1. Cu3Zn (110) surface (Pmmm), 6.3 Å film: PBEsol surface energy 1.38 J/m2
2. beta1-AlCu3 (110) surface, 8.3 Å film: PBE mean distance to the nearest neighbour 2.486 Å, distance between the film's outermost nuclei 6.780 Å, shortest distance between two atoms 2.463 Å
3. MgO6Sn2Zn (R3): LDA (remark: doubtful) hole mass (harmonic mean over directions) 1.922 m_e
4. GeTe, two-dimensional (2D) nanosheet: LDA theoretical band gap 0.90 eV
5. ordered MgS0.25Se0.75 (Pm), neutral vacant Mg site (site 4 of 4), 32-atom cell: PBEsol mean outward shift of the defect site's first shell of neighbours -0.167 Å, largest shift of a host atom 0.204 Å
6. InBPAs (P3m1): PBE density of states within about 0.2 eV of the Fermi level 0.067 states/eV per atom
7. CoFeNi (I4mm): r²SCAN net moment 1.75 μB/atom; vs measured: Fe0.3333Co0.3333Ni0.3333 (alloy, Fm-3m): saturation moment per atom = 1.7 μB (5 K, SQUID magnetometry)
8. CHf4N2 (I-4m2), neutral vacant Hf site (5-fold site), 35-atom cell: r²SCAN density of states within about 0.4 eV of the Fermi level 0.424 states/eV per atom
9. S4TaW (Cm), neutral vacant S site (site 1 of 4), 36-atom cell: r2SCAN+rVV10 density of states within about 0.4 eV of the Fermi level 0.409 states/eV per atom
10. Cd2Mg3Te6Zn (P31m): PET-OMat-S (machine-learned potential) transverse speed of sound in a polycrystal 1.728 km/s, elastic Debye temperature 177.6 K
11. GeHfNbO8Si (I-4m2), substitutional N on the O site (next to 1 Si), 4.17% N: LDA lattice constant a 6.531 Å, lattice constant c 6.059 Å, mean distance from the doped site to its nearest neighbour 1.670 Å, change in volume per atom -0.198 %
12. O5SnW (Pm): PBEsol energy of formation -1.85 eV/atom
13. LiZnP (F-43m): PBE theoretical widest gap near the Fermi level 1.294 eV, theoretical gap between filled and empty levels 1.294 eV; vs measured: band gap = 2.04 eV (optical measurement at room temperature)
14. AlBP2 (11-20) surface (P3m1), 7.0 Å film: PBE theoretical smallest direct gap 1.186 eV
15. Ni4Pd (C2/m): MEAM (force field) volume 11.8 Å³/atom
16. Ga2PdPt5 (I4/mmm): PBE (remark: doubtful: the cell and its end members may not have kept one structure) energy of mixing from Pt3Ga and Pd3Ga in the Pm-3m structure -2.534 meV/atom
17. S6Sn2V (C2/m): PBE+D3(BJ) lattice constant a 12.79 Å, lattice constant b 3.531 Å, lattice constant c 8.349 Å, density 4.323 g/cm³, mean distance to the nearest neighbour 2.467 Å, β of the conventional cell 101.7 °
18. ordered Cd0.5Hg0.5S (11-20) surface (R3m), 6.3 Å film: PBE mean distance to the nearest neighbour 2.510 Å, distance between the film's outermost nuclei 4.532 Å, shortest distance between two atoms 2.481 Å
19. Mo3N4Ta, film with its surfaces parallel to the (10-10) planes, about 7 Å thick: LDA density of states within about 0.2 eV of the Fermi level 0.565 states/eV per atom
20. brookite O2Ti (010) surface, 9.2 Å film: Buckingham (force field) surface energy 2.17 J/m2; vs measured: O2Ti (brookite, Pbca): mean surface energy = 1 J/m² (calorimetry)
21. AuIn (110) surface (P4/mmm), 5.3 Å film: revPBE density of states within about 0.2 eV of the Fermi level 0.411 states/eV per atom
22. ordered Hf0.5Ti0.5O2 (110) surface (I41md), 4.7 Å film: PBEsol+U theoretical band gap 3.99 eV; vs measured: Hf0.5Ti0.5O2 (orthorhombic, Pbcn): optical gap = 3.42 eV (film, as deposited, indirect allowed transition, XPS Hf:Ti 0.48:0.52, optical absorption)
23. O5Ta2 (Cmmm), substitutional N on the O site (site 1 of 3), 1 in 20: HSE06@PBE theoretical gap between filled and empty levels 2.101 eV, net spin moment of the cell 1 μB, largest spin moment on one atom 0.265 μB
24. O4SnV (100) surface (Cmmm), 9.7 Å film: PBEsol (remark: doubtful) density of states within about 0.2 eV of the Fermi level 0.203 states/eV per atom, spin polarisation near the Fermi level 99.97 %
25. B2CoNi3 (Fmm2): PET-OMat-S (machine-learned potential) volume 8.7 Å³/atom
26. Zn2SSe (R3m): LDA theoretical smallest direct gap 1.297 eV
27. B3Sb2As (Imm2), (100) surface, 5.4 Å film: LDA (remark: doubtful: it includes the strain energy of another functional's geometry) surface energy 1.54 J/m2
28. corundum-type Ga2O3 (0001) surface, 4.5 Å film: PW91 (remark: doubtful: it includes the strain energy of another functional's geometry) surface energy 1.24 J/m2
29. AlGaIn2N4 (Pm): PBE energy of mixing from InGaN2 and InAlN2 in the Pm structure 1.037 meV/atom
30. Na2CoSnO4 (C2/m): CHGNet 0.3.0 (machine-learned potential) (remark: without LO-TO splitting) top optical phonon 503 cm-1
31. Cu2OTi4 (F-43m): LDA (remark: doubtful: it includes the strain energy of another functional's geometry) energy of formation -0.91 eV/atom
32. GaIn3Se2Te2 (P3m1), substitutional Cl on the Se site (next to 3 Ga), 1 in 8: PBE+D3(BJ) lattice constant a 4.143 Å, lattice constant c 16.90 Å, mean distance from the doped site to its 3 nearest neighbours 2.694 Å, change in volume per atom 0.609 %